First-principles data

When AgSbF6 (space group R-3) is calculated with HISS, the calculated smallest direct gap is 5.144 eV. When ordered CuGa0.5Al0.5Te2 (space group I-42m) (in the Cu2InAlTe4 lattice) is calculated with HISS+SOC, the calculated smallest direct gap is 1.004 eV. When CuGa0.5Al0.5Te2 (alloy, I-42d) is measured, the band gap is 1.65 eV (film, optical absorption). We ran DD-r²SCANH+SOC on InSe (space group C2/m) and found that its calculated smallest direct gap is 1.692 eV. Experimentally, InSe (rhombohedral, R3m) has a smallest direct gap of 1.35 eV. When Zn2Be3Te5 (space group R3m) is calculated with HSE06 hybrid DFT, the calculated smallest direct gap is 3.075 eV. We ran AK13 on Al2InAs3 (space group I-4m2) and found that its calculated smallest direct gap is 2.189 eV. When K3RbAg2Sb2 (space group Pm) is calculated with DFT (PBEsol), the calculated smallest direct gap is 1.268 eV. When Sr3SSe2 (space group Immm) is calculated with HSE06 hybrid DFT, the calculated smallest direct gap is 3.628 eV. When LiHSe (space group R3m) is calculated with r²SCANh, the calculated smallest direct gap is 3.952 eV.